First-principles data

## CsBa₂AsBr₂ (space group P6̄m2), +1.5% biaxial strain parallel to (0001), zero out-of-plane strain
DFT (PBE) results
remark: doubtful
mean electronic relative permittivity: 4.716

## ordered In<sub>0.5</sub>Al<sub>0.5</sub>N (space group P3m1), (0001) in-plane biaxial strain of +1.5%, no out-of-plane cell relaxation
DFT (PBE) results
remark: doubtful
mean electronic relative permittivity: 6.524
long-wavelength refractive index (mean over directions): 2.554

## tetragonal BaO<sub>2</sub>
DFT-LDA results
mean electronic relative permittivity: 3.679
long-wavelength refractive index (mean over directions): 1.918
birefringence (extraordinary less ordinary index): 0.079
measured: refractive index 1.775 (at 589 nm, middle principal value)

## PbHgTe<sub>2</sub> (space group R3m)
PBE+D3(BJ) results
remark: doubtful
mean electronic relative permittivity: 14.18
long-wavelength refractive index (mean over directions): 3.765

## ordered GaP<sub>0.5</sub>As<sub>0.5</sub> (space group P3m1)
DFT (PBE) results
remark: doubtful
mean electronic relative permittivity: 11.99

## YAlO3 (space group R-3c), +1% biaxial strain in the (0001) plane
DFT (PBEsol) results
mean electronic relative permittivity: 4.283
long-wavelength refractive index (mean over directions): 2.070
birefringence (extraordinary less ordinary index): -0.053
measured: unstrained YAlO3 (Pnma): refractive index 1.95, size of the birefringence 0.017 (single crystal, at 589 nm); unstrained YAlO3 (orthorhombic distorted perovskite (Pbnm), Pnma): electronic permittivity 3.7 (single crystal, along c, 300 K, spectroscopic ellipsometry)

## ordered In<sub>0.25</sub>Ga<sub>0.5</sub>Sc<sub>0.25</sub>N (space group P3m1)
DFT (PBEsol) results
remark: doubtful
mean electronic relative permittivity: 6.773

## zinc-blende GaP
DFT (PBE) results
mean electronic relative permittivity: 10.39
long-wavelength refractive index (mean over directions): 3.223
birefringence (extraordinary less ordinary index): 0.000
measured: electronic permittivity 9.1 (cubic), refractive index 3.31 (typical value)

## TiSiO4 (space group Cmmm), +3% uniaxial strain along [001]
DFT (PBEsol) results
remark: doubtful
mean electronic relative permittivity: 5.757

## SnC (space group P6<sub>3</sub>mc)
DFT (PBE) results
remark: doubtful
mean electronic relative permittivity: 10.90

## Cs<sub>2</sub>GeF<sub>6</sub> (space group Fm-3m)
BLYP results
mean electronic relative permittivity: 2.073
long-wavelength refractive index (mean over directions): 1.440
birefringence (extraordinary less ordinary index): 0.000

## 10H-SiC (space group P3m1), +3.6% biaxial strain in the (0001) plane, other dimensions held
r2SCAN meta-GGA results
mean electronic relative permittivity: 6.825
measured: unstrained SiC (phase not stated): electronic permittivity 6.7 (approximate)

## beta-Si<sub>3</sub>N<sub>4</sub>, ε<sub>biax</sub> = -2.4% in the (0001) plane
r2SCAN meta-GGA results
mean electronic relative permittivity: 3.994
measured: unstrained Si3N4 (P63/m): electronic permittivity 4

## Na3SI (space group Pm-3m), started as R32
DFT (PBE) results
mean electronic relative permittivity: 3.409
long-wavelength refractive index (mean over directions): 1.847
birefringence (extraordinary less ordinary index): 0.000

## NaLi<sub>2</sub>H<sub>3</sub> (space group P-3m1)
PBE+D4 results
mean electronic relative permittivity: 3.713

## ZnAl<sub>2</sub>HfO<sub>6</sub> (space group P-3m1)
PBE+D3(BJ) results
remark: doubtful
mean electronic relative permittivity: 4.008
long-wavelength refractive index (mean over directions): 2.002